Calculated properties

Formula & Symmetry & System & Method & Remark & Result & expt. \\
\hline
rutile GeO$_2$ & No. 136 & - & PET-OMAD-S (machine-learned potential) & - & arithmetic mean of the Voigt and Reuss shear moduli 130.7 GPa; E$_{VRH}$ 329.1 GPa; c$_{11}$ 286.0 GPa; c$_{12}$ 176.5 GPa; c$_{13}$ 164.7 GPa; c$_{33}$ 528.9 GPa & shear modulus 150 GPa (tetragonal, isotropic average), Young's modulus 378 GPa (tetragonal), C11 337.2 GPa (rutile structure, 298 K), C12 188.2 GPa (rutile structure, 298 K), C13 187.4 GPa (single crystal, ultrasonics), C33 599.4 GPa (single crystal, ultrasonics) \\
stishovite (SiO$_2$) & - & at 2.5 GPa & PBE0@PBE & - & calculated E$_{gap}$ 8.40 eV & SiO2 (P42/mnm) at ambient pressure: optical gap 8.75 eV (single crystal, 290 K, optical absorption threshold) \\
Ca$_2$Pd$_2$Ag & No. 71 & - & GGA-PBEsol & - & θ$_D$^el 246.4 K & - \\
Ga$_3$BP$_4$ & No. 215 & - & DFT-LDA & doubtful & electron band mass 0.29 m₀ & - \\
ScNi & No. 221 & at 8 GPa & DFT-LDA & - & density of electronic states g(E) within roughly 0.2 eV on either side of the Fermi level 0.593 states/eV per atom; Fermi-surface average of v$_F$ 6.440 10⁵ m/s & - \\
NbMo$_2$Al & No. 123 & - & r2SCAN meta-GGA & - & intrinsic resistivity at 300 K 35.1 micro-ohm cm & - \\
CsCl-type MgSc & - & - & r2SCAN meta-GGA & - & atomic volume 23.3 Å³ per atom & - \\
NaYS$_2$ & No. 166 & - & WC & - & c$_{33}$ 67.86 GPa; c$_{44}$ 26.23 GPa; Poisson's ratio (Voigt–Reuss–Hill average) 0.228; longitudinal sound speed in the polycrystalline material 5.257 km s⁻¹; isotropic aggregate V$_S$ 3.122 km s⁻¹; θ$_D$^el 365.7 K & - \\